First-principles data

orthorhombic tridymite (silica) [C2221], +3% uniaxial strain parallel to [010] | PBEsol | average volume per atom: 15.7 Å³ per atom; vs lab value: unstrained SiO2 (C2221): volume 15.08 Å³/atom (diffraction)
TiSiO4 (titanium orthosilicate) [P2], -1.5% uniaxial strain parallel to [001] | rigid-ion Morse (force field) | average volume per atom: 15.4 Å³ per atom